First-principles data

Ni5Be4Si2 (Immm) | r²SCAN | ρ<sub>calc</sub>: 5.93 g/cm^3 | ΔE vs. competing phases: 31 meV atom⁻¹ | cohesive energy of the solid: 4.79 eV per atom | electronic DOS g(E<sub>F</sub>): 0.35 per eV per atom
Ag6Al5Si6BO24 (P1) | HSE | ΔH<sub>f</sub>: -2.35 eV per atom
sodium scandium gallium selenide (Na2ScGaSe4) (No. 10) | HSE | net spin moment: 0.00 μ_B/atom
Ga2Mo3O12 (R-3) | r²SCAN | ρ<sub>calc</sub>: 3.71 g/cm^3 | ΔE vs. competing phases: -5 meV atom⁻¹ | cohesive energy of the solid: 5.41 eV per atom
chalcopyrite AgAlS<sub>2</sub> (I-42d, #122) | r²SCAN | shear elastic modulus: 21 GPa | Young's modulus E: 56 GPa
BiCu<sub>2</sub>SbS<sub>4</sub> (Pmn2<sub>1</sub>, #31), scheme: MBD-FI, parts: layers | HSE06 without dispersion (on r2SCAN+rVV10's structures) | exfoliation energy per unit area from dispersion-uncorrected HSE06: 31.8 meV/Å^2
CuHTe (P2<sub>1</sub>3, #198) | r2SCAN+rVV10 | K<sub>0</sub>: 47 GPa
CrRu<sub>11</sub>AlGe<sub>11</sub>(11-22) slab (P3, #143) | r²SCAN | surface energy σ: 2.01 J/m2
Pb<sub>3</sub>O<sub>2</sub>(OH)<sub>2</sub> (P-42<sub>1</sub>c, #114) | vdW-DF-cx | atomic volume: 16.3 Å³/atom
TlBaF5 (R-3) | r²SCAN | K<sub>0</sub>: 66 GPa
SrRuO3 (C2/m) | r²SCAN | average surface energy γ<sub>avg</sub> of the Wulff particle: 0.95 J/m2 | area fraction of the dominant facet family in the Wulff shape: 38 % | equilibrium crystal shape (ECS) flatness: 1.03 | particle elongation (Gibbs–Wulff construction): 1.46 | Wulff crystal sphericity: 0.90 | formation energy E<sub>f</sub> of 5 nm NPs: -1.913 eV per atom
Ba<sub>3</sub>SnSe<sub>3</sub>S (R3m, #160) | r2SCAN+rVV10 | ΔH<sub>f</sub>: -1.93 eV per atom
MgTiTeO<sub>6</sub> (P312, #149), pH: 7 | a Pourbaix diagram (r2SCAN, with tabulated energies of ions and oxides) | aqueous decomposition free energy ΔG<sub>pbx</sub> at 1.23 V and pH 7: 0.05 eV per atom | atomic fraction lost to dissolution or gas evolution at pH 7 and 1.23 V (excluding O and H): 67 % | volume of oxygen-bearing solid decomposition products relative to the original volume at 1.23 V and pH 7: 0.3
Mg2InO2(BO3) (Pbam) | r2SCAN+rVV10 | atomic volume: 10.2 Å³/atom
Ni2IrPt (P4/mmm), (101) surface | r²SCAN | surface energy σ: 2.36 J/m2
Hf<sub>3</sub>Si<sub>2</sub>N<sub>6</sub> (R-3m, #166) | r²SCAN | shear elastic modulus: 161 GPa | Young's modulus E: 404 GPa
VAuB(010) slab (Cmcm, #63) | the study of adsorption in HSE06 (starting from r2SCAN's structures) | HSE06-calculated hydrogen adsorption energy ΔE_H: -0.36 eV
RhTaO<sub>4</sub> (P-42<sub>1</sub>m, #113) | r²SCAN | net spin moment: 0.00 μ_B/atom
Ca<sub>16</sub>PtS<sub>15</sub> (Im-3m, #229) | HSE | computed bandgap: 3.76 eV
LiPaO<sub>3</sub> (R-3, #148) | r2SCAN+rVV10 | atomic volume: 13.6 Å³/atom
Ag<sub>4</sub>MnRu<sub>3</sub>(SO<sub>4</sub>)<sub>8</sub> (C2/m, #12) | r²SCAN | maximum local magnetic moment: 4.06 μB | magnetic polarization J: 0.02 T | lowest energy among non-FM spin configurations, referenced to FM: -11 meV per magnetic atom
SrP<sub>3</sub> (C2/m, #12) | r2SCAN+rVV10 | net spin moment: 0.00 μ_B/atom
rock salt NbC | r²SCAN | K<sub>0</sub>: 313 GPa [experiment: bulk modulus 300 GPa (room-temperature experiment of Brown et al. 1966)]
SnS<sub>2</sub> (I-42d, #122) | r2SCAN+rVV10 | K<sub>0</sub>: 19 GPa [experiment: SnS2 (P-3m1): bulk modulus 27.9 GPa]